{"compound": "Ni4Ta2O9", "space_group": "P-3c1", "method": "r2SCAN+U", "cell volume per atom [Å³/atom]": 11}
{"compound": "AgAlSeTe", "space_group": "I212121, No. 24", "method": "r2SCAN+rVV10", "cell volume per atom [Å³/atom]": 27}
{"compound": "Mg4Rh3Zn", "space_group": "I4/mmm, No. 139", "method": "DFT-r2SCAN", "cell volume per atom [Å³/atom]": 15}
{"compound": "1T-CNb2S2", "method": "r2SCAN+rVV10", "cell volume per atom [Å³/atom]": 16, "experiment": "volume = 15.82 Å³/atom (diffraction)"}